RPBE predicts that a sheet of TiSTe (-1% biaxial strain in its plane) has a strain energy per atom of 2.689 meV atom⁻¹ and a mean normal membrane stress (tension positive) of -0.697 N/m.

PBE+D3(BJ) predicts that trigonal PtS2 (platinum sulfide) in P-3m1 (-0.8% isotropic strain within the (0001) plane) (remark: without LO-TO splitting) has a highest-frequency Γ mode without LO–TO splitting of 334 cm-1. As measured, PtS2 (P-3m1) has a highest zone-centre phonon of 343 cm⁻¹ (film, Raman).

DFT-LDA gives trigonal AuSbBiCl in P3m1 (remark: doubtful) a DOS near EF (about ±0.2 eV) of 0.346 states/eV per atom.

optB88-vdW predicts that orthorhombic Ga3InP3Sb in Pmm2 (-1.2% [100] uniaxial strain) has a strain energy per atom of 1.100 meV atom⁻¹ and a uniaxial stress (+ tensile, − compressive) of -1.167 GPa.

PET-OMat-S (machine-learned potential) predicts that rhombohedral HfNiSi4 (hafnium nickel silicide) in R-3m has a lowest ω_opt(Γ) (< 0 if imaginary) of 111.3 cm-1.

PET-OMat-S (machine-learned potential) gives hexagonal close-packed Os (+2.25% isotropic strain within the (0001) plane) a lowest ω_opt(Γ) (< 0 if imaginary) of 159.3 cm-1.

vdW-DF-C09 predicts that IrCo2Ni in Pmm2 has a ΔHf of 0.02 eV per atom.

DFT (PBEsol) predicts that tetragonal intermetallic Sc2ZnPb in P4/mmm has a lattice parameter a of 3.471 Å, a lattice constant c of 6.837 Å, a density ρ of 7.306 g/cm^3 and a nearest-neighbor distance averaged over all atoms of 2.950 Å.